DFT results

crystal & symmetry & case & theory & remark & electron affinity [eV] & observed \\
\hline
1T-tin diselenide & - & free-standing 2D crystal, 2L & RPBE & - & 5.1 & SnSe2 (P-3m1): electron affinity 5.18 eV (n-type) \\
ordered AlP0.5Sb0.5 (010) & Cm, No. 8 & 10.4 Å thick film & DFT-PBE & - & 4.4 & - \\
wurtzite gallium phosphide (10-10) & - & 6.6 Å thick film & DFT-PBEsol & - & 3.9 & GaP (F-43m): electron affinity 3.7 eV \\
sodium hexafluoroarsenate & - & (001) slab, roughly 8 angstroms thick, using the ordered phase's crystallographic axes, outermost fluorine atoms replaced by bromine & DFT (LDA) & - & 4.8 & - \\
ordered Ga0.8Al0.2Sb (11-20) & R3m, No. 160 & 4.4 Å thick film & DFT-PBE & - & 3.9 & - \\
ordered InSe0.5S0.5 & P-3m1, No. 164 & free-standing 2D crystal, 2L & HSE06@PBE & - & 4.3 & - \\
PtSeTe & - & free-standing 2D crystal & DFT-PBEsol & doubtful & 3.9 & - \\
ordered Sc0.5In0.5N & - & (110) slab, approx. thickness: 9 Å, orientation: {100} (parent cubic basis) & DFT-r2SCAN & - & 3.4 & - \\
monoclinic copper germanium sulfide (010) & - & 17.0 Å thick film & DFT (LDA) & - & 5.0 & - \\
Sb2Se2Te & R-3m & sheet, 2 layers & HSE03 & - & 4.6 & - \\
Cs3HBr2 & P-6m2 & (11-20) surface, 9.8 Å film & HSE06@PBE & - & 1.1 & - \\
cotunnite-type calcium hydride (010) & - & 7.1 Å thick film & DFT-PBEsol & - & 1.5 & - \\
GeS2Sb2Te2 & R3m, No. 160 & free-standing 2D crystal, layer number N = 1 & rev-vdW-DF2 & doubtful & 5.6 & - \\
GaInS3 (10-10) & R32, No. 155 & 5.5 Å thick film & DFT-PBEsol & - & 4.4 & - \\
zinc-blende gallium nitride (110) & - & 11.3 Å thick film & DFT-r2SCAN & - & 4.2 & GaN (wurtzite, P63mc): electron affinity 4.1 eV (298 K) \\
monoclinic gallium(III) selenide (010) & - & 18.0 Å thick film & DFT (LDA) & - & 4.5 & - \\
CuPt-ordered InGaP2 & R3m & (11-20) surface, 8.0 Å film & DFT-PBEsol & - & 4.1 & - \\
low quartz (silica) & - & (10-10) surface plane, 10.0 Å thick film & DFT-PBEsol & - & 4.0 & SiO2 (amorphous): electron affinity 0.9 eV (298 K) \\
GaInO3 (0001) & R-3, No. 148 & 4.7 Å thick film & PBE+D3 & - & 3.6 & - \\
lithium fluoride (110) & - & 9.9 Å thick film & DFT-r2SCAN & - & 0.6 & LiF (Fm-3m): electron affinity 1 eV (nanostructure, 15 nm nanocrystalline film on Si(001), not epitaxial, (e) \\
BiSbTe3 & P21/m & sheet, 1 layer & HSE06@PBE & - & 4.0 & - \\
BiSbSeS2 & - & sheet & DFT-HSE06 & doubtful & 5.0 & - \\
ordered AlP0.5As0.5 (11-20) & P3m1, No. 156 & 7.9 Å thick film & DFT-PBEsol & - & 3.9 & - \\
wurtzite cadmium telluride (11-20) & - & 7.0 Å thick film & DFT-PBE & - & 3.7 & CdTe (F-43m): electron affinity 4.5 eV (300 K) \\
ClGaTe & Pnnm, No. 58 & free-standing 2D crystal, 3L & PBE+D3 & - & 4.3 & - \\
bismuth telluride & R-3m, No. 166 & free-standing 2D crystal, 2L & HSE06@PBE & - & 4.2 & Bi2Te3 (R-3m): electron affinity 5.2 eV \\
2H-silicon carbide (10-10) & P63mc, No. 186 & H-passivated thin film, t = 5.3 Å & DFT (LDA) & - & 1.9 & - \\
In2O3 & P3121 & (0001) surface, 7.4 Å film & DFT-PBE & - & 6.0 & In2O3 (Ia-3): electron affinity 4.45 eV \\
Cu2O & Pn-3m & (111) surface, 7.2 Å film & DFT-r2SCAN & - & 4.1 & Cu2O (cuprite, Pn-3m): electron affinity 3.2 eV \\
Si2N2O & Cmc21 & (010) surface, 8.3 Å film & DFT-PBEsol & - & 3.6 & - \\
wurtzite magnesium selenide (11-20) & P63mc, No. 186 & 4.2 Å thick film & PW91 & - & 3.2 & - \\
ordered In0.5Ga0.5Sb (11-20) & P3m1, No. 156 & 8.9 Å thick film & RPBE & - & 3.7 & - \\